DFT results

NBT [P4mm, no. 99] by LDA → bulk modulus 118 GPa
Zr3Si3N8 [R-3m, no. 166], cell parameters taken from Zr3Ge3N8 by PBEsol → electron band mass 0.51 m_e
MgCdSSe [Pmm2], +1% uniaxial strain along [010] by PBEsol → longest Mg–neighbour distance in the first coordination sphere 2.563 angstrom, average lateral strain -0.373 %
α-HFeO2, uniaxial [100] strain of +1.5% by PBE → longest Fe–neighbour distance in the first coordination sphere 2.189 angstrom, average lateral strain -0.413 %
PdCoFe [Imm2, no. 44] by PET-OMat-S (machine-learned potential) (remark: without LO-TO splitting) → top zone-centre optical mode 261 cm⁻¹
NiAs-type molybdenum mononitride [P6_3/mmc, no. 194], under biaxial strain of +3% in the (0001) plane by PBE → calculated bandgap energy 0.00 eV; vs measured: unstrained MoN (P63mc): band gap 0 eV (a metal, no gap)
copper(II) tungstate [P-1, no. 2], under biaxial strain of +1.5% in the (010) plane by PBE → lattice constant a 4.926 angstrom, b 4.898 angstrom, c-axis length 6.145 angstrom, calculated density 7.117 g/cm3, avg. NN distance rNN 1.873 angstrom, shortest bond length from Cu to its first coordination sphere 1.930 angstrom; vs measured: CuWO4 (triclinic cuproscheelite, P-1): a = 4.709, b = 5.845, c = 4.884 Å (powder x-ray diffraction, on the paper's own axes); unstrained CuWO4 (P-1): density 7.5 g/cm³ (298 K)
MgGaCH [P4/mmm, no. 123] by PBEsol → formation energy 0.39 eV atom⁻¹
Sn3SiO8 [Cmmm, no. 65], uniaxial [001] strain of +2% by PW91 (remark: doubtful: the gap is so narrow that the bands may be inverted) → electron band mass 0.15 m_e
MoWO6 [P4mm], -1.2% biaxial strain in the (110) plane by WC (remark: doubtful: the cells may differ in a second way, such as a distortion that only some of them made, so their differences needn't come from the stated change) → calculated minimum direct band gap 0.298 eV
CuPt-ordered GaInP2, at 0.5 GPa by GFN1-xTB (tight binding) → mean atomic volume 23.9 Å3/atom
NaMoO3 [R-3c], -0.5% biaxial strain in the (0001) plane by LDA → DOS near EF (about ±0.2 eV) 0.215 states/eV per atom, strain energy Es 0.474 meV atom⁻¹, mean in-plane stress (negative in compression) -1.375 GPa